{"formula": "In₈Te₂Se₃S₃", "case": "nanosheet", "xc": "HSEsol", "remark": "doubtful", "CBM depth below vacuum [eV]": 4.13}
{"formula": "Cd6STe5", "sg": "P3m1", "case": "neutral Cd vacancy (site 1 of 6), 36-atom cell", "xc": "HSE06", "calculated max. energy gap near EF [eV]": 1.636, "calculated ε(lowest unoccupied) − ε(highest occupied) [eV]": 0.000, "net spin magnetisation per cell [μB]": 0.000, "highest spin moment of any atom [μB]": 0.000}
{"formula": "D022 TiAl₃", "case": "point defect Sc_{Al} (site 1 of 2), 1 in 27", "xc": "HSE06", "DOS within ~0.4 eV of EF [states/eV per atom]": 0.389}
{"formula": "Pb₅SnSSe₅", "sg": "P1, triclinic", "case": "point defect S_{Se}⁰ (site 3 of 5), 36-atom cell", "xc": "HSE06", "calculated max. energy gap near EF [eV]": 0.682, "calculated ε(lowest unoccupied) − ε(highest occupied) [eV]": 0.682}
{"formula": "(110)-oriented Pd₃Te₂ surface", "sg": "Cmcm, orthorhombic", "case": "14.8 Å film", "xc": "r²SCAN+SOC", "calculated electronic band gap [eV]": 0.00}
{"formula": "TiTaAlC", "sg": "P6̄m2, hexagonal", "case": "point defect Neᵢ⁰, 32-atom cell, from the pure elements", "xc": "PBEsol", "formation energy E_f [eV]": 5.33}
{"formula": "Bi4SeS3Cl4", "sg": "Pm", "xc": "r²SCAN+D3(BJ)", "ρ_calc [g/cm^3]": 6.032, "average nearest-neighbour interatomic distance [Å]": 2.735, "lattice parameter a [Å]": 7.729, "cell parameter along the b axis [Å]": 4.000, "unit-cell edge length c [Å]": 10.27, "angle β between the conventional lattice vectors a and c [degrees]": 90.60}
{"formula": "Co₄Pt₂Cu", "sg": "R3̄m, rhombohedral", "xc": "PBEsol", "formation energy per atom [eV per atom]": 0.08}
{"formula": "(0001)-oriented Cr₃N₂ surface", "sg": "R3̄c, rhombohedral", "case": "9.4 Å film", "xc": "LDA", "DOS within ~0.2 eV of EF [states/eV per atom]": 0.894}
{"formula": "(111)-oriented Rb₂ReBr₆ surface", "sg": "Fm3̄m, cubic", "case": "12.1 Å film", "xc": "optPBE-vdW", "remark": "not the ground state", "calculated electronic band gap [eV]": 1.01}
{"formula": "WTi₂VC₄", "sg": "P1̄, triclinic", "case": "point defect Zr_{W}, 1 in 4", "xc": "r²SCAN", "ΔE_sub [eV]": -1.07}
{"formula": "Sr₂Rh₄PdSb₃", "sg": "P4̄m2, tetragonal", "case": "point defect V_{Sb}⁰ (4-fold site), 30-atom cell, from the pure elements", "xc": "HSE06", "remark": "doubtful: it includes the strain energy of another functional's geometry", "formation energy E_f [eV]": 2.92}
{"formula": "epsilon-Ni₃N", "case": "point defect C_{N}, 1 in 6", "xc": "PBEsol", "DOS within ~0.4 eV of EF [states/eV per atom]": 0.723}
{"formula": "MgVO₂", "sg": "I4₁/amd, tetragonal", "case": "point defect Sr_{Mg}, 1 in 8", "xc": "PBEsol", "remark": "doubtful", "net spin magnetisation per cell [μB]": 0.125, "highest spin moment of any atom [μB]": 2.099}
{"formula": "TaSn₂", "sg": "P6₄22, hexagonal", "xc": "r²SCAN+SOC", "V/N [Å³ per atom]": 20.6, "experiment": "TaSn2 (Fddd): volume 22.04 Å³/atom (diffraction)"}
{"formula": "Fe13Sn2Ge", "sg": "P4/mmm", "xc": "PET-OMat-S (machine-learned potential)", "polycrystalline transverse sound velocity [km/s]": 2.441, "elastic Debye temperature θD [K]": 348.8}